Calculated properties

* GaGe2Bi (I-42d, tetragonal): DFT (PBEsol) (remark: without LO-TO splitting) ω_max(Γ) 260 cm-1
* KLi2SbS4 (I-42m, tetragonal), sheared by +4.5% between the [110] and [001] axes: DFT (PBEsol) (remark: without LO-TO splitting) ω_max(Γ) 376 cm-1
* Y2CBr2 (R-3m), +2.4% shear strain between [11-20] and [0001]: r²SCAN+D3(BJ) (remark: without LO-TO splitting) ω_max(Γ) 516 cm-1
* palmierite-type Ba3P2O8, sheared by +2.25% between the [1-100] and [11-20] axes: r2SCAN meta-GGA (remark: without LO-TO splitting) ω_max(Γ) 1045 cm-1 [experimental value: unstrained Ba3P2O8 (R-3m): highest zone-centre phonon 1043 cm⁻¹ (powder, Raman)]
* In2GaSbAs2 (Imm2): r2SCAN meta-GGA (remark: without LO-TO splitting) ω_max(Γ) 245 cm-1
* Sr2AgAuO4 (C2/m, monoclinic): DFT (PBEsol) (remark: without LO-TO splitting) ω_max(Γ) 557 cm-1
* Ti2TaNbGe2 (P-4m2, tetragonal): HSE06 hybrid DFT (remark: without LO-TO splitting) ω_max(Γ) 301 cm-1
* Al2Se2Te (I4_1md, tetragonal), P = 8 GPa: DFT (PBEsol) (remark: without LO-TO splitting) ω_max(Γ) 465 cm-1
* Cu3TaS3Se (R3m, rhombohedral): r2SCAN meta-GGA (remark: without LO-TO splitting) ω_max(Γ) 416 cm-1
* Cd5Hg2S6Se (Imm2, orthorhombic), +2% strain applied along the [100] axis: HSE06 hybrid DFT (remark: without LO-TO splitting) ω_max(Γ) 284 cm-1
* LuCuSnS3 (P2_1/m, monoclinic): SevenNet-l3i5 (machine-learned potential) (remark: without LO-TO splitting) ω_max(Γ) 289 cm-1
* Ba2SrNa (P4mm): DFT (PBEsol) (remark: without LO-TO splitting) ω_max(Γ) 122 cm-1
* TaNbMoP3 (R3, rhombohedral): r2SCAN meta-GGA (remark: without LO-TO splitting) ω_max(Γ) 391 cm-1
* RbTlIn2Cl4 (P2/m, monoclinic), +3.6% isotropic strain within the (010) plane: DFT (PBEsol) (remark: without LO-TO splitting) ω_max(Γ) 150 cm-1
* NaAg4Cl5 (I4/mmm, tetragonal), under uniaxial strain of +1.5% in the [001] direction, other dimensions fixed: DFT (PBEsol) (remark: without LO-TO splitting) ω_max(Γ) 203 cm-1
* W2AlC (P6_3/mmc, hexagonal), -0.75% isotropic strain within the (10-10) plane: HSE06 hybrid DFT (remark: without LO-TO splitting) ω_max(Γ) 718 cm-1
* AcAg2BS4 (I222), -2.4% uniaxial strain along [100]: DFT (PBEsol) (remark: without LO-TO splitting) ω_max(Γ) 645 cm-1
* TiPtHg (P4/nmm, tetragonal): MACE-MPA-0 (machine-learned potential) (remark: without LO-TO splitting) ω_max(Γ) 183 cm-1
* GeAs2S4 (R-3m, rhombohedral): DFT-LDA (remark: without LO-TO splitting) ω_max(Γ) 328 cm-1
* PbRhCl6 (R-3m, rhombohedral), constrained to the BaRhCl6 lattice: SevenNet-l3i5 (machine-learned potential) (remark: without LO-TO splitting) ω_max(Γ) 324 cm-1
* AgNi2Co3 (P4/mmm, tetragonal): DFT (PBEsol) (remark: without LO-TO splitting) ω_max(Γ) 264 cm-1
* beta-white P, P = 0.5 GPa: r²SCAN+D3(BJ) (remark: without LO-TO splitting) ω_max(Γ) 622 cm-1 [experimental value: P (orthorhombic A17 black phosphorus, Cmce) at ambient pressure: highest zone-centre phonon 467 cm⁻¹ (Raman)]
* BaO (P6_3/mmc, hexagonal): rev-vdW-DF2 (remark: without LO-TO splitting) ω_max(Γ) 274 cm-1 [experimental value: BaO (Fm-3m): highest zone-centre phonon 146 cm⁻¹ (infrared TO mode)]
* InGaAlP3 (C222_1, orthorhombic): GFN1-xTB (tight binding) (remark: without LO-TO splitting) ω_max(Γ) 380 cm-1
* BaIrRhB2 (I-4m2, tetragonal): HSE06 hybrid DFT (remark: without LO-TO splitting) ω_max(Γ) 572 cm-1
* Sc6Sn2N (Fm-3m, cubic): SevenNet-0 (machine-learned potential) (remark: without LO-TO splitting) ω_max(Γ) 329 cm-1
* ordered InSe0.75S0.25 (R3m, rhombohedral): r²SCAN+D3(BJ) (remark: without LO-TO splitting) ω_max(Γ) 267 cm-1
* CsCl-type RhHf: HSE12s (remark: without LO-TO splitting) ω_max(Γ) 136 cm-1
* Zr3SiSe (Cmcm, orthorhombic), biaxially strained by +2.4% in the (001) plane, cell otherwise fixed: DFT (PBEsol) (remark: without LO-TO splitting) ω_max(Γ) 333 cm-1
* Cs2Zn2SnTe4 (C2/m), on the lattice of Cs2Cd2SnTe4: DFT (PBEsol) (remark: without LO-TO splitting) ω_max(Γ) 187 cm-1
* AgCuIn2Se4 (I-4, tetragonal): PET-OMAD-S (machine-learned potential) (remark: without LO-TO splitting) ω_max(Γ) 205 cm-1
* Si2Ge3C (Imm2, orthorhombic), sheared by +0.75% between the [010] and [100] axes: GFN1-xTB (tight binding) (remark: without LO-TO splitting) ω_max(Γ) 498 cm-1